First-principles data

* tetragonal K-Gd-Pd compound KGdPd$_6$ (P4/mmm): r²SCAN shear modulus 31 GPa, Young's modulus 84 GPa
* monoclinic CdNiF$_5$ (cadmium nickel fluoride) (C2/c): HSE calculated band gap 3.04 eV
* tetragonal Fe$_2$SbO$_6$ (P4$_2$/mnm): r2SCAN+U energy of formation -1.53 eV/atom
* cubic Cs$_2$PoF$_6$ (Fm$\bar{3}$m): r2SCAN+rVV10 density 5.00 g/cm³, cohesive energy 3.75 eV/atom
* orthorhombic Mo$_3$O$_8$ (molybdenum oxide) (Cmmm): r2SCAN+U shear modulus 89 GPa, Young's modulus 232 GPa
* tetragonal NaCaNi$_4$As$_4$ (sodium calcium nickel arsenide) (P4/mmm): r2SCAN+rVV10 net moment 0.00 μB/atom
* trigonal Se (P$\bar{3}$m1): GGA-PBE net moment 0.00 μB/atom
* trigonal SrMn$_2$P$_2$ (strontium manganese phosphide) (P$\bar{3}$m1): r2SCAN linear response Curie-Weiss temperature by linear response -2055 K
* orthorhombic PaOsB$_4$ (protactinium osmium boride) (Cmmm): r²SCAN density 12.34 g/cm³, cohesive energy 7.15 eV/atom, states at Fermi level 0.35 per eV per atom
* FeGe (I-4m2), no spin: r²SCAN energy of formation 0.89 eV/atom
* cubic MnCr$_2$O$_4$ (manganese chromium oxide) (Fd$\bar{3}$m): PBEsol+DMFT at 600 K, paramagnetic largest instantaneous local moment along one axis by DMFT 4.83 μB, paramagnet's largest lasting local moment along one axis by DMFT 4.8 μB, gap of the paramagnet by DMFT 2.8 eV; vs measured: band gap 2.5 eV (single crystal, 10 K, optical conductivity onset from reflectivity)
* Na2NbF7 (C2): GGA-PBE energy of formation -3.05 eV/atom
* YbNiGa2 (Cmcm): r²SCAN volume 17.1 Å³/atom
* orthorhombic Sr-Cu-Al compound SrCuAl$_2$ (Cmcm): r²SCAN volume 21.7 Å³/atom
* monoclinic C$_2$Cl$_6$ (C2/m): r2SCAN+rVV10 density 2.26 g/cm³, energy above competing phases -6 meV/atom, cohesive energy 3.21 eV/atom
* orthorhombic BaGe$_6$ (barium germanide) (Cmcm): r²SCAN volume 23.1 Å³/atom; vs measured: volume 22.73 Å³/atom (293 K, diffraction)